Computed values

KLiTaNbO6 (R3, rhombohedral)
functional: HSE06@PBE
calculated smallest direct gap: 5.995 eV

CoNiO2 (R-3m, rhombohedral), -1.2% (11-20) biaxial strain
functional: SevenNet-l3i5 (machine-learned potential)
remark: doubtful: it relaxed to a cell whose proportions differ from the given one's by over 8%
volume: 10 Å³/atom

Ta5Ge3 (I4/mcm, tetragonal), +0.75% (001) biaxial strain
functional: PET-OMat-S (machine-learned potential)
energy relative to the unstrained cell: 2.174 meV/atom
mean in-plane stress, positive in tension: 2.711 GPa

Ge2SbAuTe5 (P3m1, trigonal), (0001) in-plane biaxial strain of +2%, no out-of-plane cell relaxation
functional: DFT (PBE)
mean distance to the nearest neighbour: 2.975 Å
shortest distance from Au to its first shell of neighbours: 2.816 Å
longest distance from Au to its first shell of neighbours: 3.054 Å

rock-salt ZnO, +4.5% (001) biaxial strain
functional: HSE06@PBE
calculated band gap: 2.1 eV
lab value: unstrained ZnO (phase not stated): band gap 3.2 eV (probably optical gap)

PbHgSSe (R3m, rhombohedral)
functional: DFT (PBEsol)
density: 8.924 g/cm³
mean distance to the nearest neighbour: 2.836 Å
lattice constant a: 4.116 Å
lattice constant c: 19.74 Å
mean distance from the Hg site to its 3 nearest neighbours: 2.782 Å

NaBiTiSnO6 (R3, rhombohedral), -1% [11-20] uniaxial strain
functional: SCAN
mean electron effective mass: 0.74 m_e

RbZrFeAs2 (I-4m2, tetragonal), ferromagnetic
functional: DFT (PBE)
net magnetic moment: 0.6 μB/atom

LuCo4B (P6/mmm, hexagonal)
functional: DFT (r2SCAN)
net magnetic moment: 0.8 μB/atom
lab value: saturation moment per atom 0.357 μB

Sn2Si3C5 (Cm, monoclinic), [010] axis strained by +2.4%, remaining dimensions unchanged
functional: MACE-MPA-0 (machine-learned potential)
energy relative to the unstrained cell: 7.304 meV/atom
uniaxial stress, positive in tension: 7.537 GPa

YNi2B2C (I4/mmm), -2% biaxial strain in the (001) plane
functional: PET-OMat-S (machine-learned potential)
energy relative to the unstrained cell: 8.019 meV/atom
mean in-plane stress, positive in tension: -6.312 GPa

PdNiGeSi (Pm, monoclinic)
functional: DFT (PBEsol)
lattice constant a: 5.459 Å
lattice constant b: 3.418 Å
lattice constant c: 5.919 Å
density: 7.993 g/cm³
mean distance to the nearest neighbour: 2.355 Å
β of the conventional cell: 90.44 °

CaCuOS (Pmmm, orthorhombic)
functional: DFT (PBE)
mean Fermi velocity: 5.819 10⁵ m/s

PbGe3SSe3 (R3m)
functional: DFT (PBE)
formation energy: -0.3 eV/atom

Ti6AlSiC4 (P-6m2, hexagonal), +3% (0001) biaxial strain
functional: DFT (PBEsol)
density of states within about 0.4 eV of the Fermi level: 0.309 states/eV per atom
energy relative to the unstrained cell: 26.17 meV/atom
mean in-plane stress, positive in tension: 11.32 GPa

Ba3HfZr2O9 (P4/mmm, tetragonal)
functional: DFT (PBE)
mean electron effective mass: 0.51 m_e

Hf3MoN2 (Amm2, orthorhombic)
functional: MACE-MPA-0 (machine-learned potential)
remark: without LO-TO splitting
highest zone-center phonon frequency: 500 cm-1

zinc-blende ZnS (F-43m, cubic), (001) in-plane biaxial strain of +3%, no out-of-plane cell relaxation
functional: DFT (PBE)
mean in-plane stress, positive in tension: 4.025 GPa

HfSnO4 (P-4m2, tetragonal), using the HfTiO4 cell parameters
functional: hybrid DFT (HSE06)
calculated smallest direct gap: 3.891 eV

VNbCN (R3m, rhombohedral), -2.4% (0001) biaxial strain
functional: WC
density of states within about 0.2 eV of the Fermi level: 0.422 states/eV per atom
mean Fermi velocity: 4.755 10⁵ m/s

CdZnW2O8 (P2, monoclinic), +1.6% [001] uniaxial strain
functional: DFT (PBE)
longest distance from W to its first shell of neighbours: 2.118 Å
mean transverse strain: -0.682 %

CoTiSn (P63/mmc, hexagonal), +0.5% (10-10) biaxial strain
functional: PET-OMAD-S (machine-learned potential)
volume: 15 Å³/atom
lab value: unstrained CoTiSn (F-43m): volume 17.97 Å³/atom (diffraction)

Ga5AlN6 (Cm, monoclinic)
functional: PET-MAD-S 1.6 (machine-learned potential)
bulk modulus: 192 GPa

VSnS2Se2 (P3m1, trigonal), -1.6% (0001) biaxial strain
functional: PBE+D3(BJ)
volume: 21 Å³/atom

tetragonal perovskite PbTiO3
functional: mBJ
calculated smallest direct gap: 3.619 eV

Au (Im-3m, cubic)
functional: LAK
volume: 19 Å³/atom
lab value: Au (Fm-3m): volume 16.96 Å³/atom (diffraction)

MoPtS4 (P-3m1, trigonal), [0001] axis strained by +2%, remaining dimensions unchanged
functional: PBE+D3(BJ)
mean distance to the nearest neighbour: 2.420 Å
shortest distance from Pt to its first shell of neighbours: 2.395 Å
longest distance from Pt to its first shell of neighbours: 2.465 Å

Hf3Ni2Si3 (Cmcm), +0.5% biaxial strain in the (001) plane
functional: PET-OMat-S (machine-learned potential)
volume: 15 Å³/atom
lab value: unstrained Hf3Ni2Si3 (Cmcm): volume 15.35 Å³/atom (diffraction)

wurtzite SiC, wurtzite input cell
functional: revPBE
calculated band gap: 2.3 eV
lab value: band gap 3.3 eV (2H, indirect)

NaTaS3 (Cc), at 2 GPa
functional: optB88-vdW
remark: doubtful: it includes the strain energy of another functional's geometry
enthalpy relative to the R3m structure: -131.9 meV/atom

Al3As2Sb (I-4m2, tetragonal), -1.5% [001] uniaxial strain
functional: DFT (PBE)
volume: 25 Å³/atom

Al2SbAs (R3m)
functional: DFT (PBE)
hole mass (harmonic mean over directions): 0.179 m_e
shear modulus (Hill average): 33.06 GPa
Young's modulus (Hill average): 82.91 GPa
elastic constant C11: 104.7 GPa
elastic constant C12: 33.30 GPa